Computed values

| Formula | Symmetry | System | Method | Remark | Result | measured |
|---|---|---|---|---|---|---|
| zinc-blende InP | - | (110) slab, film 4.2 angstroms in thickness | HSE06@PBE | - | theoretical bandgap 2.46 eV | bulk InP (zincblende, F-43m): band gap = 1.29 eV (300 K) |
| Ge2SSe | P21/m | - | rVV10 | - | theoretical bandgap 1.11 eV | Ge2SSe (alloy, Pnma): band gap = 1.38 eV (polarised absorption and photoreflectance) |
| CdI2-type FeI2 | - | isolated sheet, 3-layer-thick film | rVV10 | - | net magnetization 1.33 μB/atom | - |
| AuS | - | (10-10) slab, approx. thickness 10 Å, Te instead of the outermost S | PBEsol | - | E_vac − EF 5.09 eV | - |
| delta-MoN | P63mc | neutral Mo vacancy defect (site 1 of 2), 32-atom simulation cell | SCAN | - | electronic density of states near the Fermi level (within about 0.4 eV) 0.406 states/eV per atom | - |
| Ir3Se4Te2 | Cm | - | r2SCAN | - | average distance d_avg from Te to the 3 nearest atoms 2.619 Å; average distance d_avg from Se to the 3 nearest atoms 2.521 Å | - |
| HfSnS4 | Imma | Sb substituting for S (next to 1 Hf and 2 Sn), 1 in 16 | WC | doubtful: it includes the strain energy of another functional's geometry | energy of substitution 1.85 eV | - |
| TlIn | R-3m | (10-10) surface, 7.0 Å film | PBE | doubtful | electronic density of states near the Fermi level (within about 0.2 eV) 0.485 states/eV per atom | - |
| Co2Ni9Pt | P4/mmm | - | PBE | - | lattice parameter along the a axis 3.575 Å; c-axis lattice parameter 10.64 Å | - |
| monoclinic CoGe | - | (100) slab, film 5.6 angstroms in thickness | LDA | - | nearest-neighbor distance averaged over all atoms 2.311 Å; z_max − z_min of the slab's atomic positions 4.298 Å; minimum distance between any two atoms 2.253 Å | - |
| Co3Fe | P-6m2 | - | r2SCAN | - | net magnetization 1.96 μB/atom | - |
| NZr | P63/mmc | (10-10) slab, film 11.0 angstroms in thickness | PBEsol | - | E_vac − EF 3.43 eV | NZr (Fm-3m): work function = 3.9 eV |
| Sb3ScSe4Te2 | Cm | neutral H at an interstitial site, 30-atom supercell, elemental reference states | MACE-MPA-0+D3(BJ) (machine-learned potential) | - | E_form 0.40 eV | - |
| BP | P63/mmc | - | rev-vdW-DF2 | - | atomic volume 15.9 A^3/atom | BP (F-43m): volume = 11.68 Å³/atom (diffraction) |
| monoclinic CLi2O3 | - | (001) slab, film 8.7 angstroms in thickness | RPBE | - | valence band maximum below the vacuum level 5.86 eV | - |
| Mo4Se7Te | P3m1 | neutral Se vacancy defect (site 3 of 7), 48-atom supercell, elemental reference states | PBE+D3(BJ) | - | E_form 3.28 eV | - |
| orthorhombic CMo2 | - | (010) slab, film 12.1 angstroms in thickness | PBE | - | surface energy σ 2.96 J m⁻² | - |
| AgAl6 | R-3 | (11-20) slab, film 3.8 angstroms in thickness | PBEsol | - | E_vac − EF 4.33 eV | - |
| Ba2SrTi3O9 | Amm2 | N substituting for O (site 3 of 5), 5.56% N | PBEsol | - | net spin magnetic moment per cell 0.999 Bohr magnetons; highest spin magnetic moment among all atomic sites 0.468 Bohr magnetons | - |
| HfNBr | Pmmn | sheet, 3 layers | optB88-vdW | - | theoretical bandgap 2.29 eV | - |
| Bi2InGaO6 | R3 | - | SevenNet-0 (machine-learned potential) | - | atomic volume 14.2 A^3/atom | - |
| BiCl4Tl | Cmmm | (010) slab, film 20.2 angstroms in thickness | PBE | - | EA 4.74 eV | - |
| A15 Mo3Pt | Pm-3n | neutral Mo vacancy defect, supercell of 32 atoms, under platinum-rich conditions | SCAN | doubtful: it includes the strain energy of another functional's geometry | E_form 2.04 eV | - |
| C3Si5Sn2 | Cm | - | PBE | - | atomic volume 16.4 A^3/atom | - |
| CMo | - | (11-20) slab, approx. thickness 7 Å, Si instead of the outermost C | PBE | - | E_vac − EF 4.95 eV | - |
| Ge2PdRu | P21 | - | PBE | - | atomic volume 15.1 A^3/atom | - |
| AgAlSSe | Cc | (010) slab, film 12.2 angstroms in thickness | LDA | - | valence band maximum below the vacuum level 6.00 eV | - |
| D022 Al3Nb | - | Ge atom occupying an Al lattice site (site 2 of 2), 1-in-27 replacement | PET-MAD-S 1.6 (machine-learned potential) | - | energy of substitution 0.42 eV | - |
| AlSi3W2 | P4mm | Ge atom occupying a Si lattice site (next to 4 Al, 1 Si and 5 W), 1-in-12 replacement | optB88-vdW | - | electronic density of states near the Fermi level (within about 0.4 eV) 0.333 states/eV per atom | - |
| GeNi2Si | P21/m | (010) slab, film 3.4 angstroms in thickness | PBE | - | nearest-neighbor distance averaged over all atoms 2.247 Å; z_max − z_min of the slab's atomic positions 2.942 Å; minimum distance between any two atoms 2.210 Å | - |
| AlGaNb6 | Pm-3 | - | PBEsol | - | atomic volume 16.9 A^3/atom | - |
| CdHgSSe | P3m1 | (11-20) slab, film 8.6 angstroms in thickness | HSE06+D3(BJ) | - | valence band maximum below the vacuum level 6.40 eV | - |